DFT results

We ran optB86b-vdW on Heusler Co2TiSn (space group Fm-3m, cubic) and found that its spin magnetic moment of Co is 1.04 μB and its spin magnetic moment of Ti is 0.02 μB. When it is measured, the ordered moment is 1.03 μB (for Co, Moment per Co).
When C15 HfZn2 (space group Fd-3m) is calculated with AM05, the atomic volume is 15.7 Å³/atom. When it is measured, the volume is 16.34 Å³/atom (diffraction).